DFT results

## Al4SbAs3 (P-43m)
HSE06 with spin-orbit coupling where it matters, at 300 K results
HSE06 hole DOS mass: 0.78 mₑ

## MnP-type palladium monogermanide (Pnma, #62)
DFT (LDA) results
formation enthalpy: -0.52 eV atom⁻¹

## cubic PbPtSe (P2_13, #198)
DFT (r2SCAN) results
elastic shear modulus: 48 GPa
elastic modulus (E): 125 GPa

## orthorhombic TlCuHf2Se5 (Cmcm, #63)
DD-r2SCANH with spin-orbit coupling results
minimum direct energy gap less the fundamental gap with the dielectric-dependent hybrid DD-r²SCANH: 0.01 eV

## Ta6NbW3 (P4/mmm), (111) surface
DFT (r2SCAN) results
work function Φ: 4.51 eV

## monoclinic AgAlTeS (Cc, #9), (11-1) face
r2SCAN+rVV10 results
E_surf: 0.54 J/m²

## tetragonal TiNbN2 (P4/mmm, #123), (110) face
DFT (r2SCAN) results
remark: on (110), N next to Nb, H to N and Nb
r²SCAN barrier height ΔE‡ for dissociating adsorbed NH3: 0.88 eV
NH3 dissociation TS energy (r2SCAN): -0.025 eV

## tetragonal TaPd6Zn (P4/mmm, #123), (001) face
BEEF-vdW, on RPBE's structures results
BEEF-vdW carbon adsorption energy E_ads: 2.77 eV
adsorption energy ΔE_ads of CH3 calculated with the BEEF-vdW functional: 1.10 eV
difference in adsorption energies (C minus CH3) at the BEEF-vdW level: 1.68 eV

## monoclinic Sr2Pd6Ge (C2/m, #12), (221) face
DFT (r2SCAN) results
E_surf: 1.11 J/m²

## TlBiSe2 (R-3m)
r2SCAN+rVV10 results
formation enthalpy: -0.51 eV atom⁻¹

## Cd2SnSiP4 (I-4), (110) surface
DFT (r2SCAN) results
E_surf: 0.75 J/m²

## SrAlSiN3 (P21)
DFT (r2SCAN) results
elastic shear modulus: 102 GPa
elastic modulus (E): 255 GPa

## orthorhombic strontium metaborate (Pbcn, #60)
DFT (r2SCAN) results
V/N: 12.3 A^3/atom
experiment: volume = 12.26 Å³/atom (293 K, diffraction)

## monoclinic Cu2InSe3 (Cc, #9)
r2SCAN+rVV10, for its lowest face results
surface energy γ: 0.59 J/m²
work function Φ: 5.39 eV

## BiSc6Se4 (Cmcm)
DFT (r2SCAN) results
V/N: 21.7 A^3/atom

## cubic Ni16ScTi7O32 (P-43m, #215)
hybrid DFT (HSE06) results
V/N: 10.4 A^3/atom

## brannerite-type ZnV2O6 (C2/m)
DFT (r2SCAN) results
formation enthalpy: -2.33 eV atom⁻¹

## orthorhombic SrSc2Pt3 (Pnma, #62)
DFT (r2SCAN) results
V/N: 20.8 A^3/atom

## Pr3InO (Pm-3m), (111) surface
DFT (r2SCAN) results
E_surf: 1.11 J/m²

## trigonal SrAs2O6 (P-31m, #162)
DFT (r2SCAN) results
density: 4.92 g/cm³
ΔE vs. competing phases: -100 meV atom⁻¹
E_coh: 4.63 eV atom⁻¹

## SrMg2O3 (Immm)
hybrid DFT (HSE06) results
calculated minimum direct band gap: 4.98 eV
bandgap calculated with spin–orbit coupling (SOC): 4.98 eV

## rock salt dysprosium phosphide
DFT-PBEsol results
V/N: 21.9 A^3/atom

## monoclinic Hf5TiN6 (C2/m, #12)
DFT (r2SCAN) results
V/N: 11.3 A^3/atom

## Nb36PtGa17C18 (P-6m2)
DFT (r2SCAN) results
formation enthalpy: -0.60 eV atom⁻¹